HgCdSTe in P3m1, No. 156, [11-20] axis strained uniaxially by +0.75%; Stillinger-Weber (force field) (remark: without LO-TO splitting); highest zone-center phonon 347 cm⁻¹
cubic SrTiO3 in Pm-3m, +1% biaxial strain in the (001) plane; PBEsol; volume 12 Å³ per atom; vs observed: unstrained SrTiO3 (Pm-3m): volume 11.91 Å³/atom (diffraction)
Hf<sub>9</sub>Cr<sub>4</sub>Co in P6<sub>3</sub>/mmc, No. 194; PBE; volume 18 Å³ per atom
InGaPSb in R3m, No. 160, applied [0001]–[1-100] shear of +2.25%; LDA; density of states within about 0.2 eV of the Fermi level 0.136 states/eV per atom; energy relative to the unstrained cell 1.057 meV/atom; shear stress 0.561 GPa